Simulation summary

formula, symmetry, observed, functional, average volume per atom [Å³/atom]
TiIr₈, #139, -, r2SCAN, 14.3
K₂NbCl₆, #164, -, r²SCAN+SOC, 26.8
cubic SrMnO₃, -, SrMnO3 (P63/mmc): volume 11.64 Å³/atom (diffraction), r2SCAN, 11.0
BaSrTl₄O₄, #10, -, SevenNet-0+D3(BJ) (machine-learned potential), 22.1